Computed values

Q: What does PET-OMAD-S (machine-learned potential) give for cubic BrH3K4 (space group Pm-3m, no. 221)?
A: The bulk modulus is 16 GPa.

Q: What does DFT (PBEsol) give for zinc-blende AlAs (space group F-43m, no. 216) (remark: without LO-TO splitting)?
A: The highest zone-center phonon frequency is 349 cm-1.
Experimentally, it has a highest zone-centre phonon of 363 cm⁻¹ (zinc blende, Raman).

Task: estimate the MACE-MPA-0 (machine-learned potential) result for beta-brass (CuZn) (at 12 GPa).
Answer: volume 12 Å³/atom
As measured, CuZn (Pm-3m) at ambient pressure has a volume of 12.77 Å³/atom (diffraction).

Q: What does DFT (PBEsol) give for NiAl (space group P4/mmm) (on the lattice of TiAl)?
A: The density of states within about 0.2 eV of the Fermi level is 0.660 states/eV per atom, the mean Fermi velocity is 4.607 10⁵ m/s and the largest spin moment on one atom is 0.000 μB.

Q: What does DFT (PBEsol) give for half-Heusler AlLiSi?
A: The lattice constant a is 5.900 Å, the density is 2.005 g/cm³ and the mean distance to the nearest neighbour is 2.555 Å.
In the lab, AlLiSi (F-43m) shows a = 5.93 Å (experimental value quoted from Pearson's Handbook).

Task: estimate the GW (G₀W₀@PBE) result for cooperite (PtS).
Answer: computed band gap 1.1 eV
Experiment gives it an optical gap of 0.8 eV (tetragonal, B17, polycrystal).

Task: estimate the HSE06@PBE result for tetragonal Cd2STe (space group P-4m2, no. 115) (-0.75% biaxial strain in the (001) plane).
Answer: computed band gap 1.2 eV

Task: estimate the DFT (r2SCAN) result for hexagonal Ge2NbTa (space group P-6m2, no. 187).
Answer: formation energy 0.2 eV/atom

Task: estimate the rev-vdW-DF2 result for hexagonal BN (space group P-6m2, no. 187) (remark: doubtful).
Answer: hole mass (harmonic mean over directions) 0.918 m_e

Task: estimate the GW (G₀W₀@PBE) result for trigonal AlGaN2 (space group P3m1, no. 156) (+2% biaxial strain in the (11-20) plane).
Answer: computed smallest direct gap 3.839 eV

Task: estimate the DFT (r2SCAN) result for rock-salt BaS (space group Fm-3m) (+1.5% biaxial strain in the (111) plane).
Answer: lattice constant a 6.457 Å, density 4.181 g/cm³, mean distance to the nearest neighbour 3.229 Å, shortest distance from S to its first shell of neighbours 3.229 Å, longest distance from S to its first shell of neighbours 3.229 Å and strain normal to the (111) plane -1.396 %
In the lab, unstrained BaS (Fm-3m) shows a density of 4.25 g/cm³. In the lab, unstrained BaS (rock salt, Fm-3m) shows a = 6.39 Å.

Q: What does DFT (PBE) give for orthorhombic BaGe (space group Cmcm, no. 63)?
A: The density of states within about 0.2 eV of the Fermi level is 0.346 states/eV per atom.

Task: estimate the PBE+D3(BJ) result for wurtzite AlN (space group P63mc, no. 186) (+3% uniaxial strain along [11-20], other dimensions held).
Answer: mean electron effective mass 0.29 m_e

Task: estimate the PET-MAD-S 1.6 (machine-learned potential) result for antifluorite Rb2S (space group Fm-3m, no. 225) (+2.25% uniaxial strain along [001]).
Answer: energy relative to the unstrained cell 1.546 meV/atom and uniaxial stress, positive in tension 0.578 GPa

Task: estimate the DFT (r2SCAN) result for hcp Y (+0.5% biaxial strain in the (0001) plane).
Answer: resistivity times mean free path, ρλ (in the basal plane) 17.00 10⁻¹⁶ Ω m², resistivity times mean free path, ρλ (along c) 6.398 10⁻¹⁶ Ω m², energy relative to the unstrained cell 0.422 meV/atom and mean in-plane stress, positive in tension 0.467 GPa

Task: estimate the HSE06@PBE result for zinc-blende ZnS (space group F-43m) (+2.4% biaxial strain in the (001) plane, other dimensions held).
Answer: computed smallest direct gap 3.116 eV
Experiment gives unstrained ZnS (β, F-43m) a band gap of 3.6 eV (0 K).

Q: What does PET-OMat-S (machine-learned potential) give for rhombohedral AlN4ScY2 (space group R-3m, no. 166)?
A: The volume is 12 Å³/atom.

Task: estimate the DFT-LDA result for rhombohedral AlGaP2 (space group R3m, no. 160) (remark: doubtful: it includes the strain energy of another functional's geometry).
Answer: formation energy -0.5 eV/atom

Task: estimate the PET-OMAD-S (machine-learned potential) result for Ga2BAs2Sb (space group I-4m2).
Answer: shear modulus (Hill average) 38.74 GPa, Young's modulus (Hill average) 99.03 GPa, elastic constant C11 121.5 GPa, elastic constant C12 45.88 GPa, elastic constant C13 52.44 GPa and elastic constant C33 125.2 GPa

Task: estimate the DFT-LDA result for tetragonal BrClNa2 (space group P4/mmm, no. 123) (remark: doubtful: it includes the strain energy of another functional's geometry).
Answer: energy of mixing from NaCl and NaBr in the Fm-3m structure 12.82 meV/atom

Task: estimate the DFT (PBEsol) result for cubic CaF2 (space group Fm-3m, no. 225) (-3% biaxial strain in the (001) plane).
Answer: hole mass (harmonic mean over directions) 1.812 m_e, energy relative to the unstrained cell 15.98 meV/atom and mean in-plane stress, positive in tension -6.100 GPa

Q: What does hybrid DFT (HSE06) give for tetragonal GeSi3 (space group P-4m2, no. 115)?
A: The computed band gap is 1.1 eV.

Q: What does DFT (PBEsol) give for tetragonal AgInTe2 (space group I-42d, no. 122)?
A: The shear modulus (Hill average) is 14.48 GPa, the Young's modulus (Hill average) is 39.19 GPa, the elastic constant C11 is 56.17 GPa, the elastic constant C12 is 38.65 GPa, the elastic constant C13 is 38.64 GPa and the elastic constant C33 is 56.06 GPa.

Task: estimate the DFT (PBEsol) result for 3R-CuLaO2 (remark: without LO-TO splitting).
Answer: highest zone-center phonon frequency 648 cm-1
As measured, it has a highest zone-centre phonon of 652 cm⁻¹ (3-layer polytype, powder, Raman).